With DFT (r2SCAN), we obtain for Ni₂NpSi₂ in I4/mmm (remark: doubtful: the cell isn't fully relaxed) a magnetic moment of 0.02 μB/atom.
With LDA+SOC, we obtain for Ni₂IrTiGe₂ in P4mm a density of states within about 0.2 eV of the Fermi level of 1.026 states/eV per atom.
Calculations on CuLaSrS₃ in Cmcm (uniaxially strained by +0.8% along [010]) with DFT-PBEsol yield an energy relative to the unstrained cell of 0.193 meV/atom and a uniaxial stress, positive in tension of 0.405 GPa.
With MACE-MPA-0 (machine-learned potential), we obtain for RhIrBaO₆ in P3̄1c a bulk modulus of 82 GPa.
With DFT-PBEsol, we obtain for Ta2NbGa2 in P4/mbm a formation energy of -0.33 eV/atom.
With DFT-PBEsol, we obtain for monoclinic Cu₂SiS₃ (strained +5.4% in shear between [100] and [010]) a calculated band gap of 1.15 eV. In experiments on unstrained Cu2SiS3 (Cc), the band gap is 2.56 eV (powder).
Calculations on VTiSnN₄ in Cmc2₁ with WC (remark: doubtful: it includes the strain energy of another functional's geometry) yield a formation energy of -0.86 eV/atom.
With RPA@r2SCAN, we obtain for Mo₂TiSiN₂ in P4mm a formation energy of -0.16 eV/atom.